Cs2NaTaSe4 [Fddd] | r²SCAN+rVV10 | atomic volume: 37.4 A^3/atom
AlAu4Mg2La [R-3m] | DFT-r2SCAN | atomic volume: 20.2 A^3/atom
Zn4Pd8Sr [I4/mmm] | DFT-r2SCAN | atomic volume: 15.8 A^3/atom
CsK2TaPo4 [I-42m] | r²SCAN+rVV10 | atomic volume: 43.0 A^3/atom
C8H16N2S4 [P2_1/c] | r²SCAN+rVV10 | atomic volume: 9.9 A^3/atom
NiMgP [P-62m] | DFT-r2SCAN | atomic volume: 13.4 A^3/atom
C9H11CuNO3 [P-1] | r²SCAN+rVV10 | atomic volume: 9.1 A^3/atom
La3Au9Ga2 [Immm] | DFT-r2SCAN | atomic volume: 21.6 A^3/atom
Cr3GeN [P-4m2] | DFT-r2SCAN | atomic volume: 12.7 A^3/atom [measured: Cr3GeN (P-421m): volume 11.59 Å³/atom (diffraction)]
IrCo2Ti3 [P-3m1] | DFT-r2SCAN | atomic volume: 14.0 A^3/atom
K7LiSi8 [Pa-3] | DFT-r2SCAN | atomic volume: 30.5 A^3/atom
AsTeS3 [P2_1/c] | r²SCAN+rVV10 | atomic volume: 26.5 A^3/atom
GaTeI7 [Pc] | r²SCAN+rVV10 | atomic volume: 44.8 A^3/atom
CeAgRbF6 [P312] | DFT-r2SCAN | atomic volume: 21.4 A^3/atom
ordered K0.5Li0.5PO3 [P2_1/c] | DFT-r2SCAN | atomic volume: 13.9 A^3/atom [measured: volume 13.83 Å³/atom (diffraction)]
Ir5TiMg2B2 [P4/mbm] | DFT-r2SCAN | atomic volume: 13.2 A^3/atom